{"compound": "(100)-oriented tetragonal HfCoSi surface", "space_group": "I4/mmm", "system": "5.5 Å thick", "method": "PBEsol", "calculated band gap [eV]": 0.0}
{"compound": "(100)-oriented orthorhombic Hg2ZnS3 surface", "space_group": "Cmc21", "system": "12.1 Å thick", "method": "HISS", "calculated band gap [eV]": 2.4}
{"compound": "Ti10Sn7", "space_group": "P-31m", "system": "(11-20) surface, 8.1 Å film", "method": "HSE06", "calculated band gap [eV]": 0.0}
{"compound": "BaMg3", "space_group": "Fm-3m", "system": "(110) surface, 16.5 Å film", "method": "HSE06", "calculated band gap [eV]": 0.0}
{"compound": "(001)-oriented monoclinic K2IrO4 surface", "space_group": "C2/m", "system": "17.4 Å thick", "method": "HSE06", "remark": "doubtful", "calculated band gap [eV]": 1.2}
{"compound": "K2NiTe2", "space_group": "C2/m", "method": "LDA", "calculated band gap [eV]": 0.2}
{"compound": "K2PdS2", "system": "slab model of the (100) surface, roughly 9 angstroms thick", "method": "PBEsol", "calculated band gap [eV]": 0.0}
{"compound": "orthorhombic LaCuHf2N4", "space_group": "Cmcm", "method": "vdW-DF-cx", "calculated band gap [eV]": 0.3}
{"compound": "triclinic Ag3Zn4Al4", "space_group": "P-1", "method": "vdW-DF-cx", "calculated band gap [eV]": 0.0}
{"compound": "(110)-oriented orthorhombic TaRu surface", "space_group": "Cmmm", "system": "9.0 Å thick", "method": "LDA", "calculated band gap [eV]": 0.0}
{"compound": "CdSnO3", "space_group": "P21/m", "method": "LDA", "calculated band gap [eV]": 0.8, "experimental value": "CdSnO3 (Pnma): band gap 3.0 eV (powder)"}
{"compound": "CaMg2Cu2", "system": "(010) film, about 9 Å thick (on the ordered crystal's own axes)", "method": "HLE17", "calculated band gap [eV]": 0.0}
{"compound": "tetragonal Y5PtSe4", "space_group": "I4/mmm", "method": "HSE06", "calculated band gap [eV]": 0.0}
{"compound": "(110)-oriented cubic HfZrMoZn surface", "space_group": "F-43m", "system": "4.7 Å thick", "method": "PBEsol+DMFT", "calculated band gap [eV]": 0.0}
{"compound": "monoclinic Pb4CdTe5", "space_group": "C2/m", "method": "HISS", "calculated band gap [eV]": 1.0}
{"compound": "monoclinic Hf2PtGe2", "space_group": "C2/m", "method": "BEEF-vdW", "calculated band gap [eV]": 0.0}
{"compound": "tetragonal CuIn2PSe2", "space_group": "I-4m2", "method": "HSE06", "calculated band gap [eV]": 0.8}
{"compound": "(100)-oriented monoclinic CrFe5Ni6 surface", "space_group": "C2/m", "system": "6.1 Å thick", "method": "PBEsol+DMFT", "calculated band gap [eV]": 0.0}
{"compound": "CaPtH4", "system": "slab model of the (001) surface, about 10 Å thick, orientation given in the ordered crystal's axes, with chlorine in place of the outermost hydrogen", "method": "HSE12", "calculated band gap [eV]": 0.0}
{"compound": "trigonal YCuSe2", "space_group": "P3m1", "method": "DD-RSH-CAM", "calculated band gap [eV]": 2.2}
{"compound": "NbRh5", "space_group": "Cmmm", "system": "(100) surface, 3.8 Å film", "method": "HISS", "calculated band gap [eV]": 0.0}
{"compound": "(100)-oriented tetragonal RhPdAs surface", "space_group": "P4/nmm", "system": "5.8 Å thick", "method": "HSE06", "calculated band gap [eV]": 0.0}
{"compound": "(11-20)-oriented rhombohedral Cd3HgZnS5 surface", "space_group": "R3m", "system": "8.1 Å thick", "method": "PBEsol+D3", "calculated band gap [eV]": 1.7}
{"compound": "CoPdGe2Si2", "space_group": "R3m", "method": "HSEsol", "calculated band gap [eV]": 0.0}
{"compound": "(10-11)-oriented trigonal SrOs2O6 surface", "space_group": "P-31m", "system": "3.4 Å thick", "method": "HSE06", "calculated band gap [eV]": 0.5}
{"compound": "triclinic Sc4Al2As5Se", "space_group": "P1", "method": "AM05", "calculated band gap [eV]": 0.0}
{"compound": "orthorhombic ZrCoSi3", "space_group": "Cmmm", "method": "r2SCAN", "calculated band gap [eV]": 0.0}
{"compound": "orthorhombic Au3In5Sn", "space_group": "Imm2", "method": "r²SCAN+SOC", "calculated band gap [eV]": 0.0}
{"compound": "Sc4SiSe3", "space_group": "I4/mmm", "method": "HSE06", "calculated band gap [eV]": 0.0}
{"compound": "(010)-oriented monoclinic SrCuInSe3 surface", "space_group": "P21/m", "system": "8.1 Å thick", "method": "HSE06", "calculated band gap [eV]": 2.3}
{"compound": "monoclinic Cu2SnS3", "space_group": "Cm", "method": "HSE06", "remark": "doubtful", "calculated band gap [eV]": 0.5}
{"compound": "CrAl4", "system": "(101) film, about 12 Å thick ({215} on the underlying tetragonal axes), with Au for the outermost Al", "method": "HSEsol", "calculated band gap [eV]": 0.0}